Simulation summary

According to SCAN, YbCrMnBi2 [P3m1, no. 156] (remark: 4f moments left out) has a magnetization M of 0.10 μB per atom. At the r2SCAN level, HfSiSe [P4/nmm] (-2% biaxial strain in the (001) plane) (remark: doubtful: it relaxed to a cell whose proportions differ from the given one's by over 8%) shows an atomic volume of 19.2 A^3/atom. Experimentally, unstrained HfSiSe (P4/nmm) has a volume of 18.27 Å³/atom (diffraction). According to GFN1-xTB (tight binding), HfSi4C3Ge2 [I-4m2, no. 119] (remark: doubtful: it relaxed to a cell whose proportions differ from the given one's by over 8%) has a minimum optical phonon frequency ω_min at the Γ point (imaginary modes negative) of 66.13 cm^-1. At the PBEsol+D3(BJ) level, AlBN2 [P3m1, no. 156] shows a calculated VBM–CBM gap of 4.00 eV. According to r2SCAN, TiSiN2O [Cc, no. 9] (remark: doubtful) has a CBM effective mass of 6.12 m0. At the PET-OMat-S+D3(BJ) (machine-learned potential) level, LaLuAl2O6 [P-3m1, no. 164] (at 6 GPa) shows an atomic volume of 11.9 A^3/atom. At the PBEsol level, MgZn2O3 [R3] (+2.4% biaxial strain in the (0001) plane, other dimensions held) shows a CBM effective mass of 0.21 m0. At the rSCAN level, cubic CaTiO3 [Pm-3m] shows a harmonic mean of the directional hole effective masses of 1.165 m0. According to PBEsol, TaNbAl6 [C2/m] has a unit-cell parameter a of 9.354 Å, a b lattice parameter of 11.48 Å, a c of 7.656 Å, a ρ_calc of 5.789 g/cm³, a ⟨dNN⟩ of 2.704 Å and a β (conventional cell) of 114.2 degrees. At the mBJ level, MgPb4S3Se2 [Cm] (+3% shear strain between [001] and [010]) shows a calculated smallest direct gap of 1.661 eV. According to SCAN, SrCaRu2O6 [P4/mmm] (remark: doubtful) has a mean density of states in a window of roughly ±0.2 eV centred on EF of 0.224 states/eV per atom and a spin polarisation near the Fermi level of -83.13 %. According to PET-OMat-S (machine-learned potential), Chevrel-phase Mo6InSe8 [R-3] (+2% biaxial strain in the (0001) plane) has an atomic volume of 22.2 A^3/atom. According to PBEsol, Cr2AlNbSe6 [R3, no. 146] (+1.5% biaxial strain in (0001), no Poisson relaxation) has a mean density of states in a window of roughly ±0.2 eV centred on EF of 0.326 states/eV per atom, a spin polarisation near the Fermi level of -50.13 %, a max. atomic spin moment ms of 2.718 μ_B, a ΔE vs. the undeformed cell of 4.691 meV/atom and a mean in-plane stress σ∥ (positive = tensile) of 2.532 GPa. At the r2SCAN level, Sr2HfRuO6 [P4/mmm, no. 123] shows a mean density of states in a window of roughly ±0.2 eV centred on EF of 0.193 states/eV per atom and a max. atomic spin moment ms of 1.143 μ_B. At the revPBE level, Na2PbO2 (sodium plumbite) [C2/c, no. 15] shows a CBM effective mass of 0.77 m0. At the PBE level, zinc-blende cadmium monosulfide (+3% biaxial strain in (111), no Poisson relaxation) (remark: doubtful) shows an εs of 11.8. Experiment gives unstrained CdS (P63mc) a static permittivity of 9.53 (single crystal, SAW substrate).